Computed values

## Ba1 Bi1 I1 O2 (space group Pnma)
HSE06+D3 results
volume: 23.6 Å³ per atom
lab value: Ba1 Bi1 I1 O2 (Cmcm): volume = 24.69 Å³/atom (diffraction)

## Mg1 Sb2 (space group I4_122), temperature: 600, bands: hse06, carriers: holes, doping: 19
AMSET without the carriers' screening of phonons (r2SCAN's bands fitted to HSE06's, with spin-orbit coupling) results
rate at which polar phonons scatter holes in the pure crystal at 600 K: 54.1 per ps
Seebeck coefficient with 10¹⁹ holes per cm³ at 600 K by AMSET: 436 μV/K

## Mg1 Ni1 O2 (space group Imma)
r2SCAN+U results
density: 5.20 g/cm³
energy above competing phases: -3 meV/atom

## Cd2NiMnO4 (space group P2/c)
r2SCAN+U results
shear modulus: 64 GPa
Young's modulus: 169 GPa